Computed values

rev-vdW-DF2 gives the (001) surface of scheelite-type lead(II) tungstate (9.0-Å-thick slab) an electron affinity of 4.17 eV.

DFT-LDA predicts that the (001) surface of SnS2 (Fd-3m) (7.9 Å film) has an electron affinity of 5.34 eV. In experiments on SnS2 (2H polytype, hexagonal layered, P-3m1), the electron affinity is 4.16 eV (single crystal, (001) face, 300 K, IPES and XPS secondary electron cut-off).

HSE06@PBE gives the (11-20) surface of Ga2AlAs3 (P3m1) (8.1-Å-thick slab) an electron affinity of 3.76 eV.

HSE06 hybrid DFT gives a 2D sheet of ZrTiS6 (remark: doubtful) an electron affinity of 4.77 eV.